DFT results

Cd3SSeTe (space group Cc), (010) surface, 11.3 Å film
functional: PET-OMat-S (machine-learned potential)
E_surf: 0.22 J/m2

HfW3C4 (space group C2/m)
functional: HSE06
theoretical energy gap: 0.00 eV

A15 Ta3Sn, point defect Mn_Sn, substitution level 1/8
functional: HSE06
near-Fermi-level density of states (DOS, window half-width ≈ 0.4 eV): 0.743 states/eV per atom

ScPdP (space group Pnma), (001) surface, 3.7 Å film
functional: HISS
conduction band minimum below the vacuum level: 3.48 eV

Np4SO3 (space group Pm-3m)
functional: HSE06
remark: doubtful
near-Fermi-level density of states (DOS, window half-width ≈ 0.4 eV): 0.333 states/eV per atom
spin polarization near the Fermi level: 7.61 %

Pb2FeTaO6 (space group I4/m)
functional: LDA+U+SOC
remark: not the ground state
total magnetic moment per atom: 0.50 μB per atom

CdHgZn2S4 (space group Pm), point defect V_S^{0} (next to 1 Cd, 2 Hg and 1 Zn), 32-atom supercell, referenced to the pure elements
functional: HSE06
energy of formation: 1.40 eV

ferroelectric lithium niobate (space group R3c), point defect Pd_Li, substitution level 1/14
functional: sX-LDA
remark: doubtful
theoretical maximum gap around the Fermi energy: 2.112 eV
measured: undoped LiNbO3 (R3c): band gap 4.19 eV (ultraviolet reflectivity)

Sc2Cu4Ga3Al (space group P-4m2), point defect Fe_Al, substitution level 1/4
functional: r2SCAN
near-Fermi-level density of states (DOS, window half-width ≈ 0.4 eV): 0.529 states/eV per atom
spin polarization near the Fermi level: -2.85 %
net spin magnetic moment per cell: 2.612 Bohr magnetons
highest spin magnetic moment among all atomic sites: 2.991 Bohr magnetons

RuPdSi4 (space group R-3m), point defect Ru_Pd^{0}, 24-atom supercell, referenced to the pure elements
functional: OFR2
remark: doubtful: it includes the strain energy of another functional's geometry
energy of formation: 0.15 eV

CaRu2C2 (space group I4/mmm), (100) surface, 3.8 Å film
functional: PBEsol+DMFT
theoretical energy gap: 0.00 eV

Ir3Si2 (space group P-3m1), (11-20) surface, 7.9-Å-thick slab
functional: r2SCAN
near-Fermi-level density of states (DOS, window half-width ≈ 0.2 eV): 0.537 states/eV per atom

WB2 (space group R-3m), (11-20) surface, 7.5 Å film
functional: HSE06
theoretical energy gap: 0.00 eV
measured: bulk WB2 (P63/mmc): band gap 0 eV (metallic, no gap)

Sc5Pd4Ge6 (space group C2/m), point defect V_Pd^{0}, 30-atom supercell, referenced to the pure elements
functional: MACE-MPA-0 (machine-learned potential)
energy of formation: 1.78 eV

MgY3O (space group R-3m), point defect Ca_Mg, substitution level 1/7
functional: LDA
remark: doubtful: it includes the strain energy of another functional's geometry
substitution energy E_sub: 1.72 eV

AuSnSb (space group Pbca), (001) surface, 6.6-Å-thick slab
functional: r2SCAN
average distance from each atom to its closest neighbor: 2.660 Å
separation of the film's two opposite outermost atomic planes: 4.115 Å
shortest nearest-neighbor distance: 2.651 Å